DFT results

formula & space group & theory & volume per atom [Å³ per atom] & observed \\
\hline
ScCo & #63 & PBEsol & 15.8 & ScCo (Pm-3m): volume = 15.55 Å³/atom (diffraction) \\
ordered Hf$_{0.75}$Zr$_{0.25}$Sb$_{0.5}$As$_{0.5}$ & #164 & PET-OMAD-S (machine-learned potential) & 21.3 & - \\
NaAcFeH6 & P3m1 & PBEsol & 10.1 & - \\
Rb$_2$ScSbTe$_4$ & #10 & PBEsol & 34.7 & - \\